Simulation summary

compound  symmetry  method  remark  result  experiment
Ag2InF5  Pnma  DFT (r2SCAN)  -  E_above_hull 0.0 meV per atom; crystal binding energy relative to isolated atoms 3.58 eV atom⁻¹; calculated density 6.62 g/cc  -
TaRb2CsPo4  I-42m  r²SCAN+rVV10  -  average atomic basin volume of cesium from Bader analysis 41.0 Å³; average atomic basin volume of rubidium from Bader analysis 31.8 Å³; average atomic basin volume of tantalum from Bader analysis 21.0 Å³; average atomic basin volume of polonium from Bader analysis 59.7 Å³  -
In2PtPd3Te6  P-3m1  r²SCAN+rVV10  -  Pd 4d electron count per atom (filled states) 9.2; palladium 4d band centre (filled states only, Fermi level at zero) -3.85 eV; Pt 5d electron count per atom (filled states) 8.9; platinum 5d band centre (filled states only, Fermi level at zero) -4.05 eV; In 5s electron count per atom (filled states) 1.6; indium 5s band centre (filled states only, Fermi level at zero) -4.73 eV  -
C12H10N2PtS2  C2/c  r²SCAN+rVV10  -  C46 1.9 GPa  -
TcSrCl6  R-3  r²SCAN+rVV10  -  site-averaged Tc spin moment (incl. induced contributions) 3 μB  -
GaZnRh2  P4/mmm  DFT (r2SCAN)  -  PDOS(EF) of rhodium 4d orbitals per eV per atom of Rh 0.41; PDOS(EF) of zinc 3d orbitals per eV per atom of Zn 0.014; PDOS(EF) of gallium 4s orbitals per eV per atom of Ga 0.025; PDOS(EF) of gallium 4p orbitals per eV per atom of Ga 0.12  -
Be2ZnBaO4  P-62c  DFT (r2SCAN)  -  hole effective mass in the ab plane 1.4 m_e; c-axis hole effective mass 1.8 m_e  -
Cu3Pd5  Cmmm  DFT (r2SCAN)  metallic, and in good metals electrons carry most of the heat  K/μ 3.53; compressional wave velocity 4.71 km s⁻¹; transverse elastic wave velocity vt 2.13 km s⁻¹; Debye-averaged speed of sound 2.41 km s⁻¹; θ_Debye 299 K; minimum lattice thermal conductivity κ_min 0.87 W/mK  -
C6H10Cl4CuN8  P21/c  r²SCAN+rVV10  -  volume 11.1 Å3/atom  volume = 11.56 Å³/atom (150 K, diffraction)
VBeSi2O6  C2/c  r²SCAN+U shifted to the HSE06 gap  -  n (E ∥ a, λ = 589 nm) 1.69; refractive index along the b axis at 589 nm 1.70; index of refraction at 589 nm for light polarized perpendicular to the ab-plane 1.72  -
Fe3Cr  Immm  DFT (r2SCAN)  -  closest Fe–Fe contact distance 2.47 Å; nearest-neighbour bond length d(Cr–Fe) 2.48 Å  -
CoMgCuO4  Imma  r²SCAN+U  -  band gap pressure coefficient 1.2 meV/GPa; theoretical derivative of the band gap with respect to ln V -0.24 eV; theoretical V(∂Eg^dir/∂V) -0.68 eV; volume scaling exponent of the magnetic moment 0.11; incompressibility K 193 GPa  -
Ti4RuIr3  Fmmm  DFT (r2SCAN)  metallic, and in good metals electrons carry most of the heat  K/μ 2.66; compressional wave velocity 5.41 km s⁻¹; transverse elastic wave velocity vt 2.71 km s⁻¹; Debye-averaged speed of sound 3.04 km s⁻¹; θ_Debye 369 K; minimum lattice thermal conductivity κ_min 1.0 W/mK  -
Rh2ErB2C  I4/mmm  DFT (r2SCAN)  4f levels left out  theoretical E_gap 0.00 eV  -
FrZnCrF6  Imma  r²SCAN+U  -  c-axis hole effective mass 12 m_e; hole effective mass along a 19 m_e; b-axis hole mass mh,b 24 m_e  -
ordered CaMg0.5Zn0.5  P4/mmm  DFT (r2SCAN)  -  real permittivity ε′ at 633 nm -6.6; imaginary part of the relative permittivity at 633 nm 9.2  -
Cr3B7O13F  F-43c  r²SCAN+U  -  mean atoms-in-molecules (AIM) charge on Cr 1.54 e; mean atoms-in-molecules (AIM) charge on B 2.44 e; mean atoms-in-molecules (AIM) charge on O -1.60 e; mean atoms-in-molecules (AIM) charge on F -0.90 e  -
CsPuP2O8  P-3  r²SCAN+U  -  volume 17.4 Å3/atom  -
V2Co3Si  P63/mmc  DFT (r2SCAN)  -  DOS at the Fermi level 0.86 per eV per atom  -
ZrI2Br  Ama2  r²SCAN+rVV10  -  mean atoms-in-molecules (AIM) charge on Zr 1.73 e; mean atoms-in-molecules (AIM) charge on I -0.55 e; mean atoms-in-molecules (AIM) charge on Br -0.64 e  -
Bi2PtRhBa  P21/m  r²SCAN+rVV10  -  width of the photon-energy range with hyperbolic dispersion 0.01 eV; absorptive part ε2 of the interband dielectric function averaged from 800 to 2500 nm 33  -
Sn3AgSr  I4mm  DFT (r2SCAN)  -  mean atoms-in-molecules (AIM) charge on Sr 1.45 e; mean atoms-in-molecules (AIM) charge on Ag -0.57 e; mean atoms-in-molecules (AIM) charge on Sn -0.29 e  -
hexagonal close-packed Pb  -  DFT (r2SCAN)  -  DOS at the Fermi level (SOC included) 0.64 per eV per atom  -
In12Ga6Ge  R-3  DFT (r2SCAN)  -  electric field gradient Vzz at Ga -3.49 ×10²¹ V/m²; Ga-site field-gradient asymmetry parameter 0.78; magnitude of CQ(Ga) 14.4 MHz; highest-frequency Ga NQR line 7.90 MHz; electric field gradient Vzz at Ge 5.94 ×10²¹ V/m²; Ge-site field-gradient asymmetry parameter 0.00  -